Computed values

Compound	Symmetry	System	Functional	Remark	Atomic volume [A^3/atom]	lab value
Ag₆AlBi	Pmm2	under uniaxial strain of +1.5% in the [010] direction	CHGNet 0.3.0 (machine-learned potential)	-	19.5	-
GaAlO3	I4/mcm	-	SevenNet-0 (machine-learned potential)	-	9.9	-
ZrWMo₂N₄	P2/m	-	r²SCAN	-	10.5	-
CsFeS₂	Immm	+3% (001) biaxial strain	SevenNet-0 (machine-learned potential)	-	30.6	unstrained CsFeS2 (Immm): volume = 28.79 Å³/atom (diffraction)
AlB₃N₄	Imm2	at 4 gigapascals	PET-OMAD-S+D3(BJ) (machine-learned potential)	-	9.2	-
TaNbCN	P3m1	at 2.5 gigapascals	GGA-PBE	-	10.8	-
InVC₂	P6₃mc	-	PET-OMat-S+D3(BJ) (machine-learned potential)	-	13.8	-
rock-salt ScN	Fm-3m	+2% uniaxial strain along [001]	r²SCAN	-	11.5	unstrained ScN (Fm-3m): volume = 11.46 Å³/atom (diffraction)
rutile TiO₂	-	-	DFT-LDA	-	10.1	volume = 10.39 Å³/atom (diffraction)
ferroelectric orthorhombic ZrO₂	-	-	rigid-ion Morse (force field)	-	11.4	volume = 11.28 Å³/atom (diffraction)
ZrNb₂Si₃O₁₂	P1	-	SevenNet-l3i5+D3(BJ) (machine-learned potential)	-	16.2	-
vacancy-ordered double perovskite Cs₂SnI₆	-	under uniaxial strain of -2% in the [001] direction	GGA-PBEsol	-	42.6	unstrained Cs2SnI6 (Fm-3m): volume = 43.67 Å³/atom (293 K, diffraction)
YLuO₃	P3m1	under uniaxial strain of +2.4% in the [0001] direction	GGA-PBEsol	-	12.9	-
MoSbI	P-6m2	at 1.5 GPa	rev-vdW-DF2	-	23.6	-
VMo3S8	Imm2	-	GFN1-xTB (tight binding)	doubtful: it relaxed to a cell whose proportions differ from the given one's by over 8%	17.2	-
In2Ga2AlAs5	Cm	+1% uniaxial strain along [001]	r²SCAN	-	25.0	-
Cs3ClBr2	P-6m2	-	DFT-LDA	-	41.1	-
Ge₂InGaS₅	P3m1	-	DFT-LDA	-	19.2	-
Ge2SiC	P-4m2	+2% biaxial strain in the (100) plane	GFN1-xTB (tight binding)	-	18.4	-
Ag₆AsPO₈	P23	-	PBE+D3	-	14.3	-
Fe₂GaO₄	Imma	-0.5% (100) biaxial strain	MACE-MPA-0 (machine-learned potential)	-	11.3	-
MgSiO₃	Cm	-	SevenNet-0 (machine-learned potential)	doubtful: it relaxed to a cell whose proportions differ from the given one's by over 8%	10.6	MgSiO3 (Pbca): volume = 10.42 Å³/atom (diffraction)
MnPt₅Ni₆	P4/mmm	-	PET-OMat-S (machine-learned potential)	-	13.1	-
ScInO2Se	P2/m	at 20 GPa	AM05	-	14.2	-
BeAl2CSi	P3m1	at 3 GPa	GGA-PBE	-	14.3	-
Na₃Ba₃BiP₂	P6̄	-	PET-MAD-S 1.6+D3(BJ) (machine-learned potential)	-	30.6	-
NaYBi₆	P4/mmm	under uniaxial strain of +1.5% in the [001] direction	GGA-PBEsol	-	29.0	-
vacancy-ordered double perovskite Cs₂SnCl₆	Fm3̄m	+1% (001) biaxial strain	GGA-PBEsol	-	31.4	unstrained Cs2SnCl6 (Fm-3m): volume = 30.78 Å³/atom (diffraction)
NaAlTe₂	I4/mcm	under uniaxial strain of +3% in the [100] direction	SCAN	-	29.0	-
ZrHfS₄	P4̄m2	-	MACE-MPA-0 (machine-learned potential)	-	20.8	-
TiMoC₂	R3̄m	-	MACE-MPA-0 (machine-learned potential)	-	10.3	-
CaSrSn₂O₆	P4/mmm	-	GGA-PBE	-	13.7	-